Computed values

Calculations on LiHfPtGa (F-43m, cubic) with r2SCAN+rVV10 yield a total magnetic moment per atom of 0.00 μB per atom.

With r2SCAN meta-GGA, we obtain for Si(CN2)2 (P-4n2, tetragonal) an average volume per atom of 18.6 Å³/atom.

Calculations on the (311) face of Ti2RuCu (P4/mmm, tetragonal) with r2SCAN meta-GGA yield a surface energy of 2.33 J/m^2.

Calculations on Ti3TaC4 (Pm-3m) with r2SCAN, with faces that a learned potential relaxed and DFT didn't yield a 5 nm particle formation energy from slabs optimized with a machine learning potential rather than DFT of -0.758 eV per atom.

With r2SCAN meta-GGA, we obtain for CsZr6Se8 (Pmm2) an average volume per atom of 25.2 Å³/atom.

With r2SCAN+rVV10, we obtain for CdZn14Al (P-6m2, hexagonal) an average volume per atom of 14.9 Å³/atom.

With DFT (PBEsol), we obtain for the (210) face of Ta2Os5GeB2 (P4/mbm, tetragonal) a surface energy of 3.18 J/m^2.

Calculations on CuAlCl4 (I-4, tetragonal) with HSE06 hybrid DFT yield a computed E_gap of 4.64 eV. Experimentally, CuAlCl4 (P-42c) has an optical gap of 4.39 eV (powder, diffuse reflectance).

With r2SCAN meta-GGA, we obtain for LiCu3 (P63/mmc, hexagonal) a total magnetic moment per atom of 0.00 μB per atom.

Calculations on a He(i) center in Y3Pt4 (R-3, rhombohedral) with r2SCAN meta-GGA yield a ΔM_tot of the cell on adding one He atom of 0.00 μ_B.

Calculations on AgPd7O12 (P2/m) with r2SCAN meta-GGA yield a modulus of rigidity of 64 GPa and a Young's modulus E of 174 GPa.

With HSE06 hybrid DFT, we obtain for TiSn3O8 (Cmmm, orthorhombic) a computed E_gap of 3.71 eV.

Calculations on Tl3Mg2Nb3O14 (R-3m, rhombohedral) with r2SCAN meta-GGA yield a mass density of 7.01 g/cc, a ΔE vs. competing phases of 100 meV/atom and an E_coh per atom of 5.25 eV per atom.

With HSE06 hybrid DFT, we obtain for BiGaO3 (Pcca) a formation energy from the elements of -1.54 eV per atom.

With r2SCAN, against HSE06's band edges, we obtain for a Na(Ca) center in CaGeN2 (I-42d, tetragonal) an energy of the defect's acceptor level (E_VBM = 0) of 0.20 eV, a depth of the deepest CTL from the closest band edge of 0.20 eV and a photon energy at the acceptor emission maximum of 3.03 eV.

With r2SCAN meta-GGA, we obtain for ThRu2P2 (Pnma, orthorhombic) a formation energy from the elements of -1.05 eV per atom.